Simulation summary

compound & symmetry & case & expt. & functional & remark & result \\
\hline
Ba2TlNbO6 & R-3 & +0.8% uniaxial strain along [0001] & - & hybrid DFT (HSE06) & doubtful & hole mass (harmonic mean over directions) 0.674 m_e \\
ordered CdS$_{0.6}$Te$_{0.4}$ & Imm2, no. 44 & - & CdS0.6Te0.4 (alloy): optical gap 1.54 eV (film, direct allowed transition, Tauc plot) & hybrid DFT (HSE06) & - & computed band gap 1.12 eV \\
Ti-Au compound TiAu$_4$ & Pnma, no. 62 & (001)-plane biaxial strain: +1.5% & - & hybrid DFT (HSE06) & - & density of states within about 0.4 eV of the Fermi level 0.314 states/eV per atom; mean in-plane stress, positive in tension 3.760 GPa \\
Ti$_2$Ta$_2$Ru$_2$Co$_3$Ni$_3$ & R3m, no. 160 & - & - & DFT-PBEsol & - & volume 12.8 Å³/atom \\
Ba-Mg-Ag-Al compound BaMgAg$_2$Al & C2, no. 5 & - & - & N12 & - & density of states within about 0.4 eV of the Fermi level 0.581 states/eV per atom \\
Zn-In-Bi compound Zn$_2$InBi$_2$ & I4/mmm, no. 139 & constrained to the Zn$_2$InSb$_2$ lattice & - & HSEsol+SOC & - & computed band gap 0.00 eV \\
chalcopyrite zinc germanium phosphide & I$\bar{4}$2d, no. 122 & (110)-plane biaxial strain: -0.5% & unstrained ZnGeP2 (chalcopyrite, I-42d): a = 5.46, c = 10.76 Å, density 4.04 g/cm³ (298 K) & hybrid DFT (HSE06) & - & lattice constant a 5.464 Å; lattice constant c 10.69 Å; density 4.164 g/cm³; mean distance to the nearest neighbour 2.334 Å; shortest distance from Ge to its first shell of neighbours 2.322 Å; longest distance from Ge to its first shell of neighbours 2.327 Å \\
barium gallium oxide BaGa$_4$O$_7$ & Pmn2$_1$, no. 31 & +1% biaxial strain in (001), no Poisson relaxation & - & DFT-PBEsol & - & mean electron effective mass 0.33 m_e \\
MgHfPt4Ga2 & Amm2 & - & - & MACE-MPA-0 (machine-learned potential) & - & volume 16.7 Å³/atom \\
ScAuS2 & R-3m & - & - & DFT-PBEsol & - & volume 18.4 Å³/atom \\
lead tin mercury selenide PbSn$_4$HgSe$_6$ & P2/m, no. 10 & - & - & hybrid DFT (HSE06) & doubtful: it includes the strain energy of another functional's geometry & formation energy -0.37 eV/atom \\
Co7Ni5 & Pmm2 & +3% uniaxial strain along [001] & - & DFT (r2SCAN) & - & density of states within about 0.4 eV of the Fermi level 0.980 states/eV per atom; spin polarisation near the Fermi level -73.71 %; largest spin moment on one atom 1.913 μB \\
Sb$_2$AsTe & P2/m, no. 10 & P2/m atomic arrangement with 67% mixed pairs & - & DFT (r2SCAN) & doubtful & volume 28.0 Å³/atom \\
barium iridium oxide Ba$_2$IrO$_4$ & I4/mmm, no. 139 & (001)-plane biaxial strain: -2% & - & DFT-PBEsol & - & density of states within about 0.2 eV of the Fermi level 0.484 states/eV per atom; energy relative to the unstrained cell 13.04 meV/atom; mean in-plane stress, positive in tension -7.276 GPa \\
Hf-Pt compound Hf$_8$Pt & I4/mmm, no. 139 & - & - & DFT (r2SCAN) & - & density of states within about 0.2 eV of the Fermi level 1.324 states/eV per atom \\
ordered Ta$_{1.5}$Nb$_{0.5}$Mo & I4/mmm, no. 139 & - & - & AM05 & - & density of states within about 0.4 eV of the Fermi level 1.006 states/eV per atom \\
Ti-Nb compound TiNb & Pmm2, no. 25 & - & - & BEEF-vdW & - & density of states within about 0.2 eV of the Fermi level 1.896 states/eV per atom \\
francium potassium bromide Fr$_3$KBr$_4$ & Cmmm, no. 65 & -1.5% [010] uniaxial strain & - & DFT (r2SCAN) & - & computed band gap 4.34 eV \\
ordered Hg$_{0.5}$Mg$_{0.5}$Se$_{0.5}$Te$_{0.5}$ & Pmn2$_1$, no. 31 & - & - & SevenNet-l3i5 (machine-learned potential) & - & shear modulus (Hill average) 13.34 GPa; Young's modulus (Hill average) 35.70 GPa; Poisson's ratio (Hill average) 0.338; longitudinal speed of sound in a polycrystal 3.120 km/s; transverse speed of sound in a polycrystal 1.545 km/s; elastic Debye temperature 162.6 K \\
hafnium titanium selenide HfTi$_2$Se$_6$ & C2/m, no. 12 & - & - & rev-vdW-DF2 & - & formation energy -1.19 eV/atom \\
carbon diselenide (CSe$_2$) & P4$_2$/mnm, no. 136 & pressure: 4 GPa & - & SOGGA & - & mean electron effective mass 0.56 m_e \\
silver indium sulfide (AgInS$_2$) & R$\bar{3}$m, no. 166 & - & - & DFT (LDA) & - & density of states within about 0.2 eV of the Fermi level 0.172 states/eV per atom; mean Fermi velocity 3.148 10⁵ m/s \\
Lu-Pd-Al compound LuPdAl & Pnma, no. 62 & - & - & DFT (r2SCAN) & - & volume 18.8 Å³/atom \\
Cu$_3$AsS$_4$ & P$\bar{4}$3m, no. 215 & -2.4% biaxial strain in (001), no Poisson relaxation & unstrained Cu3AsS4 (Pmn21): band gap 1.24 eV & hybrid DFT (HSE06) & - & computed band gap 0.00 eV \\
SbNiF6 & R-3 & - & - & SCAN & - & net magnetic moment 0.14 μB/atom \\
Cu4CdHgCl8 & Amm2 & on the lattice of Cu4CdHgBr8 & - & SCAN+rVV10 & - & hole mass (harmonic mean over directions) 1.386 m_e \\
ordered Cd$_{0.25}$Hg$_{0.75}$Se & R3m, no. 160 & - & - & vdW-DF2 & - & elastic constant C44 8.86 GPa; Poisson's ratio (Hill average) 0.364; longitudinal speed of sound in a polycrystal 2.745 km/s; transverse speed of sound in a polycrystal 1.268 km/s; elastic Debye temperature 131.7 K \\
tribarium silicate (Ba$_3$SiO$_5$) & I4/mcm, no. 140 & - & volume 16.62 Å³/atom (diffraction) & MACE-MPA-0 (machine-learned potential) & - & volume 17.5 Å³/atom \\
TiSeS4 & P2/m & on the lattice of ZrSeS4 & - & r2SCAN+D3(BJ) & - & shear modulus (Hill average) 22.13 GPa; Young's modulus (Hill average) 50.20 GPa; Poisson's ratio (Hill average) 0.134 \\
C16H4Cl4N4 & P-1 & -0.5% biaxial strain in the (010) plane & - & rVV10 & - & energy relative to the unstrained cell 0.031 meV/atom; mean in-plane stress, positive in tension -0.082 GPa \\
MgCd2Zn2O5 & C2221 & - & - & DFT-PBEsol & - & formation energy -1.52 eV/atom \\
ordered Zr$_{0.5}$Ti$_{0.5}$TaNb$_2$Ge$_2$ & Pmm2, no. 25 & constrained to the ZrTiTa$_2$V$_4$Ge$_4$ lattice & - & DFT (r2SCAN) & - & mean distance to the nearest neighbour 2.562 Å; mean distance from the Nb site to its 8 nearest neighbours 2.612 Å \\